Computed values

Crystal; Space group; Case; lab value; Method; Result
monoclinic AlAs3GaIn; Cm, monoclinic; -; -; GGA-PBEsol; "lattice constant a 13.62 Å; lattice constant b 4.110 Å; lattice constant c 5.815 Å; density 4.922 g/cm³; mean distance to the nearest neighbour 2.484 Å"
monoclinic LuO7Si2Y; C2, monoclinic; -; -; RPBE; computed band gap 5.17 eV
SrFePO5; C2; -; -; r²SCAN; largest spin moment on one atom 3.910 μB
rhombohedral Ag2BiCa4Pb; R-3m, rhombohedral; -; -; PET-OMAD-S (machine-learned potential); energy of formation -0.56 eV per atom
MgCl2; P42/mnm; -; -; GGA-PBE; static permittivity 8.8
trigonal AlCCrTi; P3m1, trigonal; ε_[0001] = +3%, uniaxial; -; SevenNet-0 (machine-learned potential); volume 12.6 Å³ per atom
monoclinic O9Pb3Ti2Zr; Pm, monoclinic; biaxial ε∥ = +1.6%, (010) plane; -; GGA-PBE; "longest distance from O to its first shell of neighbours 2.150 Å; strain normal to the (010) plane -1.174 %"
Ca2ClFeO3; -; sheet, under an in-plane biaxial strain of +2%; -; SevenNet-0 (machine-learned potential); "energy relative to the unstrained cell 7.023 meV/atom; mean in-plane stress, positive in tension 5.043 N/m"
hexagonal Li3P (lithium phosphide); P6/mmm, hexagonal; -; Li3P (hexagonal Na3As-type, P63/mmc): bulk modulus = 30 GPa (powder, 300 K, XRD pressure-volume data); PET-OMAD-S+D3(BJ) (machine-learned potential); bulk modulus 32 GPa
BaSrNiSbO6; F-43m; on the lattice of BaSrNiBiO6; -; GGA-PBEsol; computed band gap 0.00 eV
Mn3GeO5; P-421m; -; -; r²SCAN; largest spin moment on one atom 4.530 μB
Co4HfTiGe4; Cmmm; -; -; GGA-PBEsol; density of states within about 0.2 eV of the Fermi level 0.650 states/eV per atom